Simulation summary

* fcc calcium metal, at 1.5 gigapascals: PET-OMAD-S (machine-learned potential) average volume per atom 38 Å³ per atom; vs observed: Ca (Fm-3m) at ambient pressure: volume = 43.93 Å³/atom (298 K, diffraction)
* KAuF4 in I4/mcm: GGA-PBEsol G_VRH 10.04 GPa, polycrystalline Young's modulus (Hill) 26.47 GPa, c11 31.42 GPa, c12 17.61 GPa, c13 20.45 GPa